- CdRhNiIn (F-43m): HSE DOS within ~0.2 eV of E_F 0.460 states/eV per atom, average electron speed at the Fermi level 5.761 10⁵ m/s
- magnesium metagermanate (P21/m, no. 11): HSE06+D3 volume 12.1 A^3/atom; vs experimental value: MgGeO3 (C2/c): volume 10.88 Å³/atom (293 K, diffraction)
- Nd2AuZnSi2 (neodymium gold zinc silicide) (P-6m2, no. 187), pressure: 6 GPa: optB88-vdW+U+SOC magnetic moment 1.11 μ_B/atom
- ferroelectric LiTaO3 (R3c), +1.6% biaxial strain in the (10-10) plane, other dimensions held: GGA-PBEsol low-frequency dielectric constant 42.3; vs experimental value: unstrained LiTaO3 (R3c): static permittivity 44 (single crystal, 298 K, at 1 kHz, unclamped, thinned pyroelectric sensor chips, approximate mean, capacitance bridge)